1T-TiS2 (P-3m1), -2% uniaxial strain along [0001]; r2SCAN+D3(BJ); energy relative to the unstrained cell 1.600 meV/atom; uniaxial stress, positive in tension -1.030 GPa
MgInSnPb (P4mm); r2SCAN (remark: doubtful); mean Fermi velocity 10.73 10⁵ m/s
cubic TaFe₃ (Pm-3m, no. 221); MACE-MPA-0 (machine-learned potential); elastic constant C11 127.2 GPa; elastic constant C12 170.4 GPa; elastic constant C44 100.2 GPa
orthorhombic Ti₃VC₃ (Cmcm, no. 63); HSE06; calculated band gap 0.00 eV
triclinic C₁₈H₄F₄N₄S₄ (P-1, no. 2), P = 3 GPa; HSE06+D3; volume 10.7 Å³ per atom; vs measured: C18H4F4N4S4 (P-1) at ambient pressure: volume 12.15 Å³/atom (93 K, diffraction)
hexagonal HfPo (P6₃/mmc, no. 194); r2SCAN; calculated band gap 0.00 eV
monoclinic SrSn₂NiF₈ (P2/m, no. 10); r2SCAN; magnetic moment 0.17 μB per atom
orthorhombic V₄Pd (Fmmm, no. 69); PBEsol; bulk modulus 205 GPa
rhombohedral La₂VNiO₆ (R-3, no. 148), (0001) in-plane biaxial strain of -0.5%; r2SCAN (remark: not the ground state); lattice constant a 5.542 Å; lattice constant c 13.22 Å; density 6.849 g/cm³; mean distance to the nearest neighbour 2.032 Å; shortest distance from La to its first shell of neighbours 2.407 Å; longest distance from La to its first shell of neighbours 2.407 Å
cubic PuAl₃ (Pm-3m, no. 221); LDA (remark: not the ground state); volume 18.3 Å³ per atom
AgCu3Sn3 (I4mm); PBEsol; density 8.638 g/cm³; mean distance to the nearest neighbour 2.710 Å; mean distance from the Sn site to its first shell of neighbours 3.053 Å
orthorhombic ordered Hf₀.₂₅Ti₀.₇₅Ge (Pmmm, no. 47), shear strain of +3.38% between the [100] and [010] directions; r2SCAN; density of states within about 0.2 eV of the Fermi level 0.432 states/eV per atom; energy relative to the unstrained cell 1.659 meV/atom; shear stress 1.005 GPa
monoclinic Cu₄Al₂InBS₈ (C2, no. 5); HSE06; calculated smallest direct gap 2.677 eV
hexagonal CaAuAs (P-6m2, no. 187); RPA@r2SCAN (remark: doubtful: it includes the strain energy of another functional's geometry); formation energy -0.83 eV per atom
trigonal FePb₂C₆N₆ (P-3, no. 147); LDA; calculated smallest direct gap 3.291 eV
trigonal Mo₄Co₃Ir₃ (P3m1, no. 156); r2SCAN; density 13.48 g/cm³; mean distance to the nearest neighbour 2.629 Å; lattice constant a 2.719 Å; lattice constant c 21.89 Å; mean distance from the Ir site to its 12 nearest neighbours 2.679 Å
TeAsBr (C2/m); vdW-DF-cx; volume 27.7 Å³ per atom
trigonal In₃Al₃P₄As₂ (P3m1, no. 156); PBEsol; electron effective mass 0.10 electron masses
cubic SnTiF₆ (Fm-3m, no. 225); MGGAC; calculated smallest direct gap 2.548 eV
tetragonal LaTeSe₂O (P4/nmm, no. 129), (001)-plane biaxial strain: +2.25%, cell clamped out of plane; r2SCAN; density of states within about 0.2 eV of the Fermi level 0.167 states/eV per atom; mean in-plane stress, positive in tension 3.842 GPa
rhombohedral Si₇Ge₂Sn₅ (R3m, no. 160), (10-10) in-plane biaxial strain of -1.6%; PET-OMat-S (machine-learned potential); volume 25.6 Å³ per atom
orthorhombic Co₂PtCu₂Al₃ (Pmm2, no. 25); MACE-MPA-0 (machine-learned potential); volume 12.6 Å³ per atom
orthorhombic UVC₂ (Pnma, no. 62); PBEsol; volume 11.6 Å³ per atom
ilmenite-type zinc tin trioxide (R-3, no. 148), uniaxially strained by +1% along [0001]; GLLB-SC; calculated smallest direct gap 3.468 eV; vs measured: unstrained ZnSnO3 (R-3): optical gap 3.7 eV (at an unstated temperature, by optical absorption)